LAK gives a neutral Ge vacancy in ordered Ge₀.₁₂₅Si₀.₈₇₅ (Pm) (supercell size: 32 atoms) (remark: doubtful) a total spin moment m_s of the cell of 1.979 μ_B.
GGA-PBEsol gives an ordered W₀.₅Mo₀.₅(010) slab (Cmme) (t_film = 4.4 Å) a surface energy of 3.18 J/m^2.
rev-vdW-DF2 predicts that a neutral Ge antisite on the W site (next to 2 Ge and 8 Si) in NbW₂GeSi₅ (Cm) (supercell size: 27 atoms) has a density of electronic states g(E) within roughly 0.4 eV on either side of the Fermi level of 0.266 states/eV per atom.
GGA-PBEsol predicts that the (11-20) surface of SnSi2Ge3 (P3m1) (8.2 Å film, hydrogen-capped) has a calculated direct gap E_g,dir of 1.106 eV.
As measured, CuZn (Pm-3m) has a volume of 12.77 Å³/atom (diffraction). GGA-PBE predicts that beta′-CuZn has a cell volume per atom of 13.1 Å³ per atom.
GGA-PBE predicts that a rutile-type zinc fluoride(001) slab (t_film = 7.9 Å) has a surface energy of 0.64 J/m^2.
rSCAN predicts that ordered In₀.₂₅Al₀.₇₅As₀.₇₅Sb₀.₂₅ (Cm) (remark: doubtful: it includes the strain energy of another functional's geometry) has a formation energy of -0.47 eV atom⁻¹.
GGA-PBEsol gives gallium aluminum oxide (GaAlO₃) (R32) (remark: doubtful: it includes the strain energy of another functional's geometry) a formation energy of -2.48 eV atom⁻¹.
GGA-PBEsol predicts that a NiAs-type IrSn(112̄0) slab (P6₃/mmc) (t_film = 6.1 Å) (remark: doubtful) has a density of electronic states g(E) within roughly 0.2 eV on either side of the Fermi level of 0.801 states/eV per atom.
SevenNet-l3i5 (machine-learned potential) gives the (001) surface of Hf2N2O (C2/c) (7.2 Å film) a surface energy of 1.32 J/m^2.
optB88-vdW predicts that a niobium phosphide(100) slab (I4₁md) (t_film = 8.4 Å) has a WF of 4.94 eV.
GGA-PBE gives a Zr₃CN₂(001) slab (Immm) (t_film = 9.8 Å) (remark: doubtful: it includes the strain energy of another functional's geometry) a surface energy of 2.41 J/m^2.
In the lab, bulk Sn3N4 (γ, spinel, Fd-3m) shows a band gap of 1.55 eV. HSE gives a β-tin nitride(0001) slab (t_film = 3.4 Å) a calculated bandgap of 2.29 eV.
When Li3N (P6/mmm) is measured, the band gap is 2.2 eV (300 K). r²SCAN gives alpha-lithium nitride a calculated largest energy gap near the Fermi level of 1.491 eV and a calculated HOMO-LUMO gap of 1.491 eV.
r²SCAN predicts that the (001) surface of FeNi2 (P2/m) (6.0 Å film) has a net magnetic moment μ of 1.48 Bohr magnetons per atom.
HSE06@PBE predicts that a CsGaS₂-mC16(001) slab (C2/c) (t_film = 8.3 Å) has a calculated direct gap E_g,dir of 3.609 eV.
PET-OMat-S (machine-learned potential) predicts that the (001) surface of iron platinum silicide (FePtSi₂) (P2₁) (t_film = 14.1 Å) has a surface energy of 1.32 J/m^2.
GGA-PBE predicts that a zinc-blende tin carbide(110) slab (7.1 Å layer with hydrogen surface passivation) has a valence band maximum below the vacuum level of 4.51 eV.
r2SCAN+rVV10 gives Hf₂SnS₂Se₄ (Cm) (remark: doubtful: it includes the strain energy of another functional's geometry) a formation energy of -1.22 eV atom⁻¹.
Experimentally, V2O5 (Pmmn) has a volume of 12.80 Å³/atom (292 K, diffraction). GGA-PBEsol gives shcherbinaite (vanadium pentoxide) a cell volume per atom of 12.7 Å³ per atom.
PET-MAD-S 1.6 (machine-learned potential) predicts that a neutral Al vacancy (next to 8 Al, 3 Nb and 1 Ti) in TiNbAl6 (C2/m) (24-atom cell, from the pure elements) has an energy of formation of 2.42 eV.
PBE+D3(BJ) predicts that Ta replacing Sn (site 2 of 2) in ordered TiSnS₃.₅Se₀.₅ (P3m1) (on 1 of 6 sublattice sites) has a cell length a of 3.538 Å, a unit-cell parameter c of 23.10 Å, a doped-site bond distance d_avg, averaged over the 6 nearest neighbours of 2.455 Å and a ΔV/V (per-atom volumes) of -0.392 %.
GGA-PBEsol predicts that Mg₂Cd₂CaZnO₆ (Cm) has a m_e* of 0.25 m0.
optB88-vdW gives Al₆InGeP₆As₂ (P1) (dopant pair: middle) a largest atomic spin magnetic moment of 0.000 μ_B.